DFT results

When trigonal ZrSiC2 (P3m1, No. 156) is calculated with PBE, the unit-cell edge length a is 3.323 Å and the c is 16.84 Å.
We ran PBE on In3Ga2P3As2 (Cm) and found that its unit-cell edge length a is 13.77 Å, its lattice constant b is 4.135 Å, its c is 10.17 Å, its mass per unit volume is 4.786 g/cc, its avg. NN distance rNN is 2.480 Å and its interaxial angle β in the conventional cell is 119.5 degrees.
We ran PBEsol on Ga at the Au position (Ga_Au) in hexagonal Ag3Au (P6_3/mmc, No. 194) (1 in 6) and found that its unit-cell edge length a is 5.710 Å, its c is 4.721 Å, its average nearest-neighbor distance at the 12-coordinate dopant site is 2.853 Å and its ΔV_atom/V_atom is -0.299 %.
We ran PBE on C at the N position (C_N) (next to 1 Al and 5 Ga) in orthorhombic AlGa3N4 (Cmmm, No. 65) (25% C) and found that its unit-cell edge length a is 6.068 Å, its lattice constant b is 8.605 Å, its c is 2.977 Å, its average nearest-neighbor distance at the 6-coordinate dopant site is 2.138 Å and its ΔV_atom/V_atom is 3.036 %.
We ran r2SCAN on N at the C position (N_C) (next to 1 Si and 3 Ti) in rhombohedral TiSiC2 (R3m, No. 160) (1 in 14) and found that its unit-cell edge length a is 3.176 Å, its c is 15.99 Å, its average nearest-neighbor distance at the 4-coordinate dopant site is 1.950 Å and its ΔV_atom/V_atom is -0.667 %.
When trigonal GaInNAs (P3m1, No. 156) is calculated with PBE, the unit-cell edge length a is 3.807 Å and the c is 6.270 Å.
When Si at the Al position (Si_Al) in C54 Al2Ru (6.25% Si) is calculated with r2SCAN, the unit-cell edge length a is 4.693 Å, the lattice constant b is 7.977 Å, the c is 8.773 Å, the average nearest-neighbor distance at the 10-coordinate dopant site is 2.610 Å and the ΔV_atom/V_atom is -0.439 %.
When B at the C position (B_C) (site 5 of 5) in trigonal Sn2Si3C5 (P3m1, No. 156) (1 in 15) is calculated with PBE, the unit-cell edge length a is 3.308 Å, the c is 13.67 Å, the average nearest-neighbor distance at the 4-coordinate dopant site is 2.019 Å and the ΔV_atom/V_atom is 1.225 %.
We ran PBE+D3(BJ) on Bi at the Se position (Bi_Se) (next to 3 Nb) in trigonal NbScS2Se2 (P3m1, No. 156) (1 in 8) and found that its unit-cell edge length a is 3.488 Å, its c is 11.99 Å, its average nearest-neighbor distance at the 3-coordinate dopant site is 2.693 Å and its ΔV_atom/V_atom is 3.714 %.
We ran LDA on Hg at the In position (Hg_In) in w-indium nitride (1 in 18) and found that its unit-cell edge length a is 3.504 Å, its c is 5.689 Å, its average nearest-neighbor distance at the 4-coordinate dopant site is 2.242 Å and its ΔV_atom/V_atom is 0.475 %.
When Sn substituting for Al (next to 9 Al and 3 Ti) in TiMoAl10 (R-3) (1 in 40) is calculated with PBE, the unit-cell edge length a is 5.021 Å, the c is 26.52 Å, the average nearest-neighbor distance at the 12-coordinate dopant site is 2.912 Å and the ΔV_atom/V_atom is 1.157 %.
When hexagonal NbVC2 (P-6m2, No. 187) is calculated with PBEsol, the unit-cell edge length a is 2.932 Å, the c is 5.490 Å, the mass per unit volume is 6.818 g/cc, the avg. NN distance rNN is 2.151 Å and the shortest interatomic distance is 2.121 Å.
When Si at the As position (Si_As) (site 1 of 4) in trigonal Ga3PAs2 (P3m1, No. 156) (1 in 12) is calculated with LDA, the unit-cell edge length a is 3.913 Å, the c is 19.15 Å, the average nearest-neighbor distance at the 4-coordinate dopant site is 2.349 Å and the ΔV_atom/V_atom is -0.316 %.
When Ga at the Si position (Ga_Si) in hexagonal Ru3LaSi2 (P6/mmm, No. 191) (25% Ga) is calculated with PBE, the unit-cell edge length a is 5.672 Å, the c is 3.679 Å, the average nearest-neighbor distance at the 6-coordinate dopant site is 2.534 Å and the ΔV_atom/V_atom is 1.224 %.
Experiment gives Li2GeO3 (Cmc21) a = 9.634, b = 5.481, c = 4.843 Å (diffraction, on the paper's own axes) and a density of 3.5 g/cm³ (single crystal, 293 K, ultrasonic velocity). We ran PBEsol on orthorhombic lithium metagermanate (Li2GeO3) (Cmc2_1, No. 36) and found that its unit-cell edge length a is 9.612 Å, its lattice constant b is 5.464 Å, its c is 4.855 Å, its mass per unit volume is 3.504 g/cc, its avg. NN distance rNN is 1.809 Å and its shortest interatomic distance is 1.723 Å.
When a film with its surfaces parallel to the (001) planes of lithium nitride hydride (Li4NH) (about 10 Å thick) is calculated with PBEsol, the unit-cell edge length a is 4.813 Å, the lattice constant b is 4.813 Å and the thickness between the outermost atoms is 9.076 Å.
When SnGe2SeTe2 (Cm) is calculated with PBEsol, the unit-cell edge length a is 7.369 Å, the lattice constant b is 4.175 Å, the c is 10.24 Å, the mass per unit volume is 6.307 g/cc, the avg. NN distance rNN is 2.787 Å and the interaxial angle β in the conventional cell is 90.58 degrees.
Experimentally, MoB4 (P63/mmc) has a density of 6.176 g/cm³. We ran PBEsol on MoB4 (Immm) and found that its unit-cell edge length a is 2.940 Å, its lattice constant b is 4.949 Å, its c is 5.755 Å, its mass per unit volume is 5.521 g/cc, its avg. NN distance rNN is 1.859 Å and its shortest interatomic distance is 1.774 Å.
We ran PBEsol on Cs2Pb2Cl3IBr2 (Pmm2) and found that its unit-cell edge length a is 5.577 Å, its lattice constant b is 6.084 Å, its c is 11.59 Å, its mass per unit volume is 4.533 g/cc, its avg. NN distance rNN is 3.060 Å and its mean separation ⟨d⟩ between cesium and its 10 closest neighbors is 4.018 Å.
When orthorhombic Ge2SSe (Pmc2_1, No. 26) is calculated with rev-vdW-DF2, the unit-cell edge length a is 3.787 Å, the lattice constant b is 4.356 Å, the c is 10.82 Å, the mass per unit volume is 4.769 g/cc, the avg. NN distance rNN is 2.486 Å and the average spacing between adjacent layers is 5.410 Å.
We ran r2SCAN on Ga substituting for Sn in Cu2ZnSnS4 (I-42m) (1 in 4) and found that its unit-cell edge length a is 5.361 Å, its c is 10.84 Å, its average nearest-neighbor distance at the 4-coordinate dopant site is 2.304 Å and its ΔV_atom/V_atom is -1.652 %.
When N at the O position (N_O) in rhombohedral TaLaBa2O6 (R-3, No. 148) (8.33% N) is calculated with PBE, the unit-cell edge length a is 6.202 Å, the c is 14.99 Å, the mean shortest interatomic distance from the doping site is 2.076 Å and the ΔV_atom/V_atom is 0.902 %.
When Ti2Sn3S10 (C2/m) is calculated with PBE+D3(BJ), the unit-cell edge length a is 21.54 Å, the lattice constant b is 3.558 Å, the c is 8.526 Å, the mass per unit volume is 4.086 g/cc, the avg. NN distance rNN is 2.470 Å and the interaxial angle β in the conventional cell is 106.1 degrees.
We ran PBE+D3(BJ) on Br substituting for Se (site 3 of 3) in TiSSe (P3m1) (1 in 12) and found that its unit-cell edge length a is 3.421 Å, its c is 17.32 Å, its average nearest-neighbor distance at the 3-coordinate dopant site is 2.626 Å and its ΔV_atom/V_atom is 1.081 %.
In experiments on LiInO2 (I41/amd), a = 4.3, c = 9.32 Å (tetragonal α-LiFeO2 structure). We ran PBEsol on tetragonal lithium indium oxide and found that its unit-cell edge length a is 4.337 Å and its c is 9.273 Å.
When In at the Ga position (In_Ga) in zinc-blende gallium nitride (F-43m, No. 216) (1 in 16) is calculated with PBEsol, the unit-cell edge length a is 4.526 Å, the average nearest-neighbor distance at the 4-coordinate dopant site is 2.113 Å and the ΔV_atom/V_atom is 1.985 %.
We ran r2SCAN on TiMoN (I41md) and found that its unit-cell edge length a is 4.234 Å, its c is 8.037 Å, its mass per unit volume is 7.275 g/cc, its avg. NN distance rNN is 2.069 Å and its shortest interatomic distance is 2.060 Å.
When monoclinic HgCd5S6 (Cm, No. 8) is calculated with PBEsol, the unit-cell edge length a is 21.41 Å, the lattice constant b is 4.125 Å and the c is 7.137 Å.
We ran PBEsol on S at the Br position (S_Br) in matlockite-type PbFBr (1 in 8) and found that its unit-cell edge length a is 4.120 Å, its c is 7.564 Å, its average nearest-neighbor distance at the 13-coordinate dopant site is 3.344 Å and its ΔV_atom/V_atom is -0.858 %.
We ran r2SCAN+D3(BJ) on Au at the Mg position (Au_Mg) in tetragonal ZnMgCl4 (P-4m2, No. 115) (1 in 4) and found that its unit-cell edge length a is 3.698 Å, its c is 10.80 Å, its average nearest-neighbor distance at the 4-coordinate dopant site is 2.514 Å and its ΔV_atom/V_atom is -0.163 %.
When orthorhombic Pb4SSeTe2 (Pmm2, No. 25) is calculated with r2SCAN, the unit-cell edge length a is 4.440 Å, the lattice constant b is 6.360 Å and the c is 8.930 Å.
We ran PBEsol on tetragonal Al2AgCo (P4/mmm, No. 123) and found that its unit-cell edge length a is 2.850 Å, its c is 6.704 Å, its mass per unit volume is 6.733 g/cc, its avg. NN distance rNN is 2.540 Å and its shortest interatomic distance is 2.450 Å.